First-principles data

1. Sn2CGe in P-4m2, carbon-site nitrogen, 12.5% N doping: PBE lattice constant a 3.983 Å, lattice constant c 5.708 Å, mean dopant-site bond length (CN = 4) 2.336 Å, relative change in mean atomic volume 0.156 %
2. scheelite-type CaWO4: PBE lattice constant a 5.314 Å, lattice constant c 11.52 Å; vs experiment: a = 5.24, c = 11.38 Å (scheelite)
3. InVC2 in P3m1, N substituting for C (next to 1 V), 6.25% N: PBE lattice constant a 3.508 Å, lattice constant c 10.49 Å, average distance from the dopant site to its nearest neighbor 1.826 Å, relative change in mean atomic volume -0.443 %
4. HfSnS4 in Pc: PBEsol lattice constant a 5.956 Å, b-axis lattice constant 6.290 Å, lattice constant c 6.349 Å, mass per unit volume 5.949 g/cm³, mean nearest-neighbour distance 2.533 Å, lattice angle β of the conventional cell 93.00 deg
5. TiNbSi2 in Immm, niobium-site molybdenum, 1-in-8 replacement: PBE lattice constant a 3.555 Å, b-axis lattice constant 4.540 Å, lattice constant c 7.532 Å, mean dopant-site bond length (CN = 12) 2.782 Å, relative change in mean atomic volume -0.674 %
6. Ag2CO3 in P2_1/m: PBEsol lattice constant a 3.131 Å, b-axis lattice constant 9.591 Å, lattice constant c 4.940 Å, mass per unit volume 6.201 g/cm³, mean nearest-neighbour distance 1.589 Å, lattice angle β of the conventional cell 95.56 deg; vs experiment: a = 4.852, b = 9.553, c = 3.255 Å (diffraction structure refinement, on the paper's own axes), density = 6.077 g/cm³ (monoclinic, 293 K)
7. HgTeWO6 in P-421m: PBE lattice constant a 5.360 Å, lattice constant c 9.546 Å, mass per unit volume 7.364 g/cm³, mean nearest-neighbour distance 1.903 Å, minimum interatomic distance 1.751 Å
8. BiSbSe3, bismuth-site zirconium in a sheet, 1-in-7 replacement: PBEsol lattice constant a 4.068 Å, geometric thickness (center to center of the outermost atoms) 6.880 Å, mean dopant-site bond length (CN = 6) 2.713 Å, per-atom area change ΔA/A0 0.581 %
9. TiMo7 in Cmmm, titanium-site niobium, 1-in-4 replacement: r2SCAN lattice constant a 6.311 Å, b-axis lattice constant 8.915 Å, lattice constant c 4.468 Å, mean dopant-site bond length (CN = 8) 2.740 Å, relative change in mean atomic volume 0.443 %
10. ordered ZrGe0.5Si0.5O4 in I-4, zirconium-site hafnium (site 1 of 2), 1-in-4 replacement: PBE lattice constant a 4.838 Å, lattice constant c 10.64 Å, mean dopant-site bond length (CN = 8) 2.214 Å, relative change in mean atomic volume -0.488 %
11. ordered AlP0.25As0.75 in Pmm2, aluminum-site lead (next to 4 As), 1-in-16 replacement: PBEsol lattice constant a 4.009 Å, b-axis lattice constant 8.030 Å, lattice constant c 5.669 Å, mean dopant-site bond length (CN = 4) 2.733 Å, relative change in mean atomic volume 2.186 %
12. PbSO3 in Pnma: PBEsol lattice constant a 7.878 Å, b-axis lattice constant 5.463 Å, lattice constant c 6.764 Å, mass per unit volume 6.554 g/cm³, mean nearest-neighbour distance 1.739 Å, average distance d_avg from Pb to the 9 nearest atoms 2.748 Å; vs experiment: density = 6.468 g/cm³
13. CuZnO2 in P3m1, copper-site yttrium, 25% Y doping: PBE lattice constant a 3.297 Å, lattice constant c 5.475 Å, mean dopant-site bond length (CN = 4) 2.150 Å, relative change in mean atomic volume 6.565 %
14. ordered Sn0.375Si0.125Ge0.5 in P3m1: PBE lattice constant a 4.280 Å, lattice constant c 14.07 Å
15. ordered AlP0.5As0.5 in R3m, aluminum-site zinc (next to 3 As and 1 P), -1% (0001) biaxial strain ({111} of the parent cubic lattice), 1 out of 14 replaced: PBEsol lattice constant a 3.902 Å, lattice constant c 19.51 Å, mean dopant-site bond length (CN = 4) 2.399 Å, relative change in mean atomic volume 0.454 %
16. MgSn3O4 in I4mm: PBE+D3(BJ) lattice constant a 5.423 Å, lattice constant c 9.193 Å, mass per unit volume 5.460 g/cm³, mean nearest-neighbour distance 2.087 Å, avg. interlayer spacing 4.596 Å
17. ferroelectric LiTaO3: PBEsol lattice constant a 5.128 Å, lattice constant c 13.74 Å, mass per unit volume 7.512 g/cm³, mean nearest-neighbour distance 1.935 Å, minimum interatomic distance 1.910 Å; vs experiment: a = 5.15, c = 13.77 Å (hexagonal, single crystal), density = 7.4 g/cm³ (single crystal)
18. ordered Ga0.2Al0.8P in I-4: PBEsol lattice constant a 8.641 Å, lattice constant c 5.465 Å, mass per unit volume 2.707 g/cm³, mean nearest-neighbour distance 2.364 Å, minimum interatomic distance 2.361 Å
19. TaRuCoAl in P4mm, ruthenium-site nickel, 1-in-8 replacement: PBEsol lattice constant a 3.050 Å, lattice constant c 5.824 Å, mean dopant-site bond length (CN = 14) 2.784 Å, relative change in mean atomic volume -0.617 %
20. Hf3C2N in I4/mmm, hafnium-site niobium (next to 2 C and 4 N), 1-in-15 replacement: PBEsol lattice constant a 3.231 Å, lattice constant c 13.68 Å, mean dopant-site bond length (CN = 6) 2.284 Å, relative change in mean atomic volume -0.596 %
21. Si2CGe in Pmn21: PBE lattice constant a 3.541 Å, b-axis lattice constant 7.170 Å, lattice constant c 4.993 Å, mass per unit volume 3.688 g/cm³, mean nearest-neighbour distance 2.032 Å, average distance d_avg from Ge to the 3 nearest atoms 2.080 Å
22. ordered Sn0.25Ge1.75C in Cm, carbon-site gallium (site 2 of 4), 25% Ga doping: PBEsol lattice constant a 13.80 Å, b-axis lattice constant 3.526 Å, lattice constant c 8.958 Å, mean dopant-site bond length (CN = 4) 2.356 Å, relative change in mean atomic volume 9.924 %
23. ordered CuIn0.5Ga0.5O2 in Pmma: PBE lattice constant a 11.60 Å, b-axis lattice constant 3.177 Å, lattice constant c 5.536 Å
24. Sn2SeS3 in R-3m, As substituting for S, 1 in 12: PBE lattice constant a 7.612 Å, lattice constant c 18.37 Å, mean dopant-site bond length (CN = 3) 2.745 Å, relative change in mean atomic volume 0.765 %